DFT results

* In6SSe2Te3 (space group #8): PBE+D3(BJ) ΔHf -0.37 eV per atom
* MnP-type NiSi, point defect Ge_Si, 25% Ge substitution: PBEsol lattice parameter along the a axis 5.181 Å, b lattice parameter 3.359 Å, lattice constant c 5.584 Å, average of the 8 shortest interatomic distances from the doping site 2.468 Å, lattice volume change on a per-atom basis 2.800 %
* InSb, film with its surfaces parallel to the (110) planes, approximately 14 Å thick, with P on the outermost Sb sites: PBEsol+D3(BJ) E_vac − E_CBM 4.22 eV
* AsB2Sb (space group #156): PBE atomic volume 16.1 A^3/atom
* Be3O3SeZn (space group #6), point defect Zn_i^0, 32-atom cell, μi = μi(pure element): PBEsol ΔEf 1.92 eV
* Al2AsGaP2 (space group #156), (11-20)-oriented surface, 5.9 Å thick layer: HSE06+D3(BJ) calculated band-gap energy 1.09 eV
* GeHfO8SiZr (space group #6): r2SCAN+D3(BJ) atomic volume 11.0 A^3/atom
* CdSn2Te3 (space group #164), (10-10)-oriented surface, 15.5 Å thick layer: PBE calculated Eg^dir 0.547 eV
* L12 TiPt3 (space group Pm-3m): PET-OMat-S (machine-learned potential) atomic volume 15.3 A^3/atom [measured: volume = 14.80 Å³/atom (diffraction)]
* MoW2 (space group #164), (10-10)-oriented surface, 11.5 Å thick layer: PBE E_vac − EF 4.28 eV
* C2TiW (space group #166), (10-10)-oriented surface, 3.5 Å thick layer: LDA average distance from each atom to its closest neighbor 2.023 Å, slab thickness between the outermost nuclei 2.466 Å, shortest interatomic contact 1.980 Å
* beta-Cl2Mg, two-dimensional structure, 1 monolayer: r2SCAN calculated Eg^dir 6.920 eV [measured: bulk Cl2Mg (R-3m): band gap = 9.2 eV]
* Mo3SeS5, sheet: Stillinger-Weber (force field) average in-plane Young's modulus Y2D 97.20 N/m
* BaSrTi2O6 (space group I4mm), neutral Ti vacancy, 30-atom cell: PBE0 (remark: doubtful) total spin moment ms of the cell 0.250 μ_B, highest spin magnetic moment among all atomic sites 0.213 μ_B
* In6PAs3Sb2 (space group Pmm2), neutral Sb vacancy (site 2 of 2), 24-atom cell, from the pure elements: LDA ΔEf 1.98 eV
* Hf4Te7S, sheet: PET-OMAD-S (machine-learned potential) (remark: doubtful: the cell and its end members may not have kept one structure) mixing energy relative to isostructural HfS2 and HfTe2 sheets 0.372 meV/atom
* AuPd2 (space group #63), (001)-oriented surface, 4.0 Å thick layer: revPBE (remark: doubtful: it includes the strain energy of another functional's geometry) E_surf 1.22 J/m^2
* Co3Pd (space group Imm2), (100) surface, 3.9 Å film: LDA DOS within ~0.2 eV of EF 1.283 states/eV per atom, spin polarisation in the vicinity of the Fermi level -73.60 %, highest spin magnetic moment among all atomic sites 1.934 μ_B
* GeSi11 (space group #8), point defect V_Si^0 (site 9 of 11), Ge-rich limit, 36-atom supercell: LAK (remark: doubtful: it includes the strain energy of another functional's geometry) ΔEf 3.77 eV
* AlGa2InO6 (space group #146), point defect V_Al^0, simulation box of 40 atoms: LAK total spin moment ms of the cell 3 μ_B, highest spin magnetic moment among all atomic sites 0.345 μ_B
* NbO8TaY2 (space group #5), point defect V_Y^0 (site 1 of 2), simulation box of 24 atoms: HSE03 calculated largest energy gap near the Fermi level 2.431 eV, calculated HOMO-LUMO gap 0.000 eV, total spin moment ms of the cell 3 μ_B, highest spin magnetic moment among all atomic sites 0.615 μ_B
* SSe5Zr3 (space group #8): LDA (remark: doubtful: it includes the strain energy of another functional's geometry) ΔHf -1.41 eV per atom
* NiSi2 (space group #225), (110)-oriented surface, 11.5 Å thick layer: PBE DOS within ~0.2 eV of EF 0.252 states/eV per atom
* AlB2GaN4 (space group #38), point defect V_N^0 (next to 2 Al and 2 B), simulation box of 32 atoms: r2SCAN mean radial shift ⟨Δr⟩ of the defect's first neighbours (negative if inward) 0.030 Å, displacement d_max of the most displaced host atom 0.244 Å